First-principles data

With GW (G₀W₀@PBE), we obtain for orthorhombic ordered Hf$_{0.5}$Zr$_{0.5}$O$_{2}$ (space group Pmmn) (+3% uniaxial strain along [010], other dimensions held) a theoretical smallest direct gap of 5.607 eV.
With DFT (PBE), we obtain for monoclinic ZrNb$_{5}$ (space group P2/m) a volume of 19 Å³/atom.
When MgAg (Pm-3m) at ambient pressure is measured, the volume is 17.64 Å³/atom (diffraction). Calculations on B2 MgAg (space group Pm-3m) (at 4 GPa) with r2SCAN+rVV10 yield a volume of 17 Å³/atom.
As measured, Rb2O2 (Immm) has a formation enthalpy of -118.1 kcal/mol. With DFT (PBEsol), we obtain for RbO (space group P-62m) a formation energy of -1.0 eV/atom.
Calculations on B2 HfRu (space group Pm-3m) with revTPSS yield a density of states within about 0.2 eV of the Fermi level of 0.210 states/eV per atom and a mean Fermi velocity of 7.790 10⁵ m/s.
As measured, SrTiO3 (Pm-3m) has a Poisson's ratio of 0.24. As measured, SrTiO3 (perovskite, Pm-3m) has a transverse speed of sound of 4.77 km/s (isotropic aggregate) and a Debye temperature of 689.6 K (298 K, from elastic constants, from room-temperature elastic constants). As measured, SrTiO3 (perovskite, cubic, Pm-3m) has a longitudinal speed of sound of 8.029 km/s (298 K, Hill average of single-crystal constants, ultrasonic pulse). With DFT (PBE), we obtain for SrTiO3 (space group R3m) an elastic constant C33 of 234.0 GPa, an elastic constant C44 of 38.54 GPa, a Poisson's ratio (Hill average) of 0.307, a longitudinal speed of sound in a polycrystal of 6.452 km/s, a transverse speed of sound in a polycrystal of 3.403 km/s and an elastic Debye temperature of 490.3 K.
With DFT (PBE), we obtain for orthorhombic NiVAs$_{2}$ (space group Pmn2$_{1}$) (+1.6% uniaxial strain along [100], other dimensions held) a net magnetic moment of 0.3 μB/atom.
With DFT (PBE), we obtain for Ba2SrTi2SnO9 (space group Cmmm) (remark: doubtful) a hole mass (harmonic mean over directions) of 1.163 m_e.
Experiment gives LuRh2 (Fd-3m) a = 7.422 Å (diffraction). With DFT (PBEsol), we obtain for C15 LuRh$_{2}$ a density of 12.62 g/cm³, a mean distance to the nearest neighbour of 2.757 Å, a lattice constant a of 7.373 Å and a mean distance from the Lu site to its 16 nearest neighbours of 3.091 Å.
With HSE06@PBE, we obtain for SnWO5 (space group Pm) (+0.75% biaxial strain in the (001) plane) a theoretical smallest direct gap of 2.647 eV.
With rev-vdW-DF2, we obtain for MnVTe4 (space group P-6m2) a net magnetic moment of 0.5 μB/atom.
Calculations on Li2SbNbO6 (space group R-3) (+0.75% uniaxial strain along [0001]) with MACE-MPA-0 (machine-learned potential) yield a volume of 11 Å³/atom.
Calculations on tetragonal In$_{3}$SbP$_{2}$ (space group I-4m2) with DFT (r2SCAN) yield a volume of 29 Å³/atom.
Calculations on wurtzite ZnS (space group P63mc) (+1% biaxial strain in the (10-10) plane) with DFT (PBE) yield an energy relative to the unstrained cell of 1.357 meV/atom and a mean in-plane stress, positive in tension of 1.252 GPa.
Calculations on trigonal Pb$_{3}$Si (space group P3m1) with DFT (PBE) yield a density of states within about 0.2 eV of the Fermi level of 0.318 states/eV per atom.
Experimentally, HfS1.2Se0.8 (alloy, CdI2-type layered hexagonal, P-3m1) has a band gap of 1.66 eV (300 K, optical absorption). With HSE06@PBE, we obtain for trigonal ordered HfS$_{1.2}$Se$_{0.8}$ (space group P3m1) a theoretical band gap of 0.9 eV.
Calculations on the Pd-Ag-Co-In compound Pd₃AgCoIn (space group P3m1) with SCAN (remark: doubtful: it includes the strain energy of another functional's geometry) yield a formation energy of -0.1 eV/atom.
Calculations on rhombohedral Ca$_{2}$F$_{3}$Cl (space group R3m) (at 6 GPa) with DFT (PBE) (remark: doubtful) yield a hole mass (harmonic mean over directions) of 1.942 m_e.
Measurements on Mo5Si3 (I4/mcm) find a volume of 14.17 Å³/atom (diffraction). Calculations on hexagonal Mo$_{5}$Si$_{3}$ (space group P6$_{3}$/mcm) with DFT (PBE) yield a volume of 15 Å³/atom.
With MACE-MPA-0 (machine-learned potential), we obtain for tetragonal La$_{3}$PrO$_{4}$Cl$_{4}$ (space group I4mm) a lowest optical phonon at the zone centre (negative if imaginary) of 74.33 cm⁻¹.
With PET-OMat-S (machine-learned potential), we obtain for tetragonal SnSi$_{2}$ (space group I4/mmm) (at 3 GPa) a volume of 19 Å³/atom.
Calculations on orthorhombic Sb$_{2}$WO$_{6}$ (space group Aea2) (+4.5% biaxial strain in the (010) plane, other dimensions held) with MACE-MPA-0 (machine-learned potential) (remark: doubtful: it relaxed to a cell whose proportions differ from the given one's by over 8%) yield an energy relative to the unstrained cell of 49.31 meV/atom and a mean in-plane stress, positive in tension of 1.898 GPa.
With DFT (PBE), we obtain for tetragonal Pb$_{3}$Hf$_{2}$SnO$_{9}$ (space group P4mm) a hole mass (harmonic mean over directions) of 0.708 m_e.
With DFT (PBE), we obtain for hexagonal Co$_{5}$Cu$_{3}$ (space group P-6m2) (+2.4% biaxial strain in the (0001) plane) (remark: doubtful) an energy relative to the unstrained cell of 12.93 meV/atom.